## CsNa2BiBr6 (space group R3, #146)
DFT-r2SCAN results
remark: without LO-TO splitting
top zone-centre optical mode: 168 1/cm

## rock salt SrO (space group Fm-3m, #225)
DFT-r2SCAN results
remark: without LO-TO splitting
top zone-centre optical mode: 214 1/cm
expt.: highest zone-centre phonon 227 cm⁻¹ (infrared dielectric response)

## stannite-type CuMn2InSe4 (space group I-42m), -2.25% biaxial strain in the (001) plane
SevenNet-0 (machine-learned potential) results
remark: without LO-TO splitting
top zone-centre optical mode: 201 1/cm

## SrHg3Ga (space group I4mm, #107), under uniaxial strain of +1.5% in the [100] direction
DFT-r2SCAN results
remark: without LO-TO splitting
top zone-centre optical mode: 170 1/cm

## alpha-MgCl2
DFT (LDA) results
remark: without LO-TO splitting
top zone-centre optical mode: 359 1/cm

## BaSrTe2 (space group P4/mmm, #123), P = 1 GPa
DFT-PBEsol results
remark: without LO-TO splitting
top zone-centre optical mode: 127 1/cm

## Sn4TiS4Se6 (space group P3m1, #156), (0001) biaxial strain, ε = +0.75%
r²SCAN+D3(BJ) results
remark: without LO-TO splitting
top zone-centre optical mode: 333 1/cm

## BaCdGa3 (space group I-4m2, #119)
DFT-HSE06 results
remark: without LO-TO splitting
top zone-centre optical mode: 189 1/cm

## Au2InGaS4 (space group I-4, #82), with the lattice vectors of Ag2InGaS4
DFT-r2SCAN results
remark: without LO-TO splitting
top zone-centre optical mode: 328 1/cm

## WPd2Ag (space group P4/mmm), +1.5% biaxial strain in the (001) plane, other dimensions held
MACE-MPA-0 (machine-learned potential) results
remark: without LO-TO splitting
top zone-centre optical mode: 160 1/cm

## FrCs4HBr4 (space group I4/m), -1.5% uniaxial strain along [100]
DFT-r2SCAN results
remark: without LO-TO splitting
top zone-centre optical mode: 422 1/cm

## AlNbO4 (space group Cmmm)
r²SCAN+D3(BJ) results
remark: without LO-TO splitting
top zone-centre optical mode: 848 1/cm

## NaF2H (space group P6_3/mmc, #194)
DFT-r2SCAN results
remark: without LO-TO splitting
top zone-centre optical mode: 2122 1/cm
expt.: NaF2H (R-3m): highest zone-centre phonon 1500 cm⁻¹ (A2u, HF2 asymmetric stretch, broad band, vibrational and neutron spectroscopy)

## Ga3AlP2Sb2 (space group P3m1, #156), under uniaxial strain of +2% in the [11-20] direction
PET-OMat-S (machine-learned potential) results
remark: without LO-TO splitting
top zone-centre optical mode: 399 1/cm

## Hg3CdS2Se2 (space group Cmm2), on the lattice of Hg3ZnS2Se2
DFT-r2SCAN results
remark: without LO-TO splitting
top zone-centre optical mode: 286 1/cm

## Cs2KAuF6 (space group Fm-3m, #225)
HSEsol results
remark: doubtful: the cells may be in different spin or electronic states, so their differences needn't come from the stated change; without LO-TO splitting
top zone-centre optical mode: 486 1/cm

## ZnNS3 (space group C2/m, #12)
r²SCAN+D3(BJ) results
remark: without LO-TO splitting
top zone-centre optical mode: 783 1/cm

## AlAsO4 (space group P2/c)
DFT-HSE06 results
remark: without LO-TO splitting
top zone-centre optical mode: 860 1/cm

## Ti3Al2 (space group R-3m, #166)
PET-OMat-S (machine-learned potential) results
remark: without LO-TO splitting
top zone-centre optical mode: 337 1/cm

## Pb4Se2STe (space group Cm), -1% uniaxial strain along [001]
DFT-PBEsol results
remark: without LO-TO splitting
top zone-centre optical mode: 173 1/cm

## Pt4NiAu (space group P4/mmm, #123)
DFT-HSE06 results
remark: doubtful: the run may have ended in a false, metastable or unconverged electronic or spin state; without LO-TO splitting
top zone-centre optical mode: 239 1/cm

## Fr2CuAgO4 (space group Amm2), +1% uniaxial strain along [100]
DFT-PBEsol results
remark: without LO-TO splitting
top zone-centre optical mode: 616 1/cm

## PdSe2Br2Cl4 (space group P-1, #2), P = 6 GPa
r²SCAN+D3(BJ) results
remark: doubtful: the cells may differ in a second way, such as a distortion that only some of them made, so their differences needn't come from the stated change; without LO-TO splitting
top zone-centre optical mode: 410 1/cm

## hexagonal WSi2, under uniaxial strain of -0.8% in the [11-20] direction
PET-MAD-S 1.6 (machine-learned potential) results
remark: without LO-TO splitting
top zone-centre optical mode: 431 1/cm
expt.: WSi2 (I4/mmm): highest zone-centre phonon 450 cm⁻¹ (film, Raman scattering)